{"formula": "CsCl-type LuAu", "case": "compare: structure", "observed": "volume 21.35 Å³/atom (diffraction)", "xc": "RPBE", "volume in RPBE [Å³ per atom]": 22.77, "formation energy in RPBE [eV per atom]": -0.849}
{"formula": "CdClF", "sg": "R-3m", "xc": "rev-vdW-DF2", "volume [Å³ per atom]": 19.1}
{"formula": "CrPS", "sg": "Pmn21", "xc": "r2SCAN+rVV10", "largest atomic moment [μB]": 2.75, "magnetisation [T]": 0.71, "lead of parallel spins over the best other order [meV per magnetic atom]": 14}
{"formula": "Zr3Sn intermetallic", "sg": "Cmcm", "xc": "DFT-r2SCAN", "formation energy [eV per atom]": -0.40}
{"formula": "barium iridium arsenide (BaIrAs)", "sg": "P213", "xc": "r2SCAN+rVV10", "volume [Å³ per atom]": 24.7}
{"formula": "Rb2CdF4", "sg": "I4/mmm", "xc": "DFT-HSE06", "calculated band gap [eV]": 5.91}
{"formula": "Na3TmHg2Pb2 intermetallic", "sg": "P4/mmm", "xc": "DFT-PBEsol", "density [g/cm³]": 8.51, "states at Fermi level [per eV per atom]": 0.55}
{"formula": "CdBr2·H2O", "sg": "Pnma", "xc": "r2SCAN+rVV10", "volume [Å³ per atom]": 18.6}
{"formula": "NaLiHg2", "sg": "Fm-3m", "xc": "DFT-r2SCAN", "volume [Å³ per atom]": 21.6}
{"formula": "LiWO2(PO4)", "sg": "P1", "xc": "DFT-r2SCAN", "volume [Å³ per atom]": 10.7}
{"formula": "tin sulfide (Sn7S8)", "sg": "Fm-3m", "xc": "r2SCAN+rVV10", "volume [Å³ per atom]": 25.0}
{"formula": "NaHoIn6", "sg": "Fm-3m", "xc": "DFT-PBEsol", "mean linear thermal expansion at 300 K in the full quasi-harmonic approximation by PBEsol [10⁻⁶/K]": 26.2, "share of the positive part of the expansion at 300 K that modes with a negative Grüneisen parameter cancel, by PBEsol [%]": 0.0, "adiabatic warming under pressure at 300 K by PBEsol [K/GPa]": 11.6}
{"formula": "Ba3O2(O2)", "sg": "I4/mmm", "xc": "DFT-r2SCAN", "formation energy [eV per atom]": -2.44}
{"formula": "calcium lead bromide (CaPb3Br8)", "sg": "P-43m", "xc": "DFT-HSE06", "calculated least direct gap [eV]": 3.75}
{"formula": "ZrNb6 intermetallic", "sg": "I4/mmm", "observed": "ZrNb6 (alloy, Im-3m): electron–phonon coupling constant 0.92 (by McMillan's formula, McMillan formula from Tc and the Debye temperature)", "xc": "linear response in PBEsol", "electron-phonon coupling λ": 1.72}
{"formula": "Hf2SnC MAX phase", "sg": "P63/mmc", "observed": "bulk modulus 169 GPa (211 MAX phase, hexagonal, powder, 300 K, high-pressure energy-dispersive XRD in DAC)", "xc": "PBEsol, Reuss's bound at 300 K", "Reuss bulk modulus at 300 K by PBEsol [GPa]": 143.8}
{"formula": "YTh3C3O", "sg": "Pm-3m", "xc": "PBEsol with the coupling to phonons", "Sommerfeld coefficient γ [mJ/(mol K²)]": 14.75}
{"formula": "Lu2O2IBr", "sg": "Pmm2", "xc": "rev-vdW-DF2", "calculated band gap [eV]": 3.00}
{"formula": "Zr3Al4C6", "sg": "R-3m", "xc": "r2SCAN, from the Fermi surface", "mean plasma frequency [eV]": 2.56}
{"formula": "(HF)3(NF3)", "sg": "P21", "xc": "r2SCAN+rVV10", "formation energy [eV per atom]": -1.23}
{"formula": "vacancy-ordered double perovskite K2PdCl6", "sg": "Fm-3m", "observed": "volume 24.86 Å³/atom (diffraction)", "xc": "r2SCAN+rVV10", "volume [Å³ per atom]": 24.8}
{"formula": "Ba2TiMoO6", "sg": "Fm-3m", "xc": "DFT-r2SCAN", "volume [Å³ per atom]": 13.0}
{"formula": "Cs2PdSb2", "sg": "Cmcm", "xc": "DFT-HSE06", "calculated band gap [eV]": 1.25}
{"formula": "sodium holmium titanium oxide (NaHoTi2O6)", "sg": "Pm", "xc": "DFT-r2SCAN", "static dielectric constant": 96.0}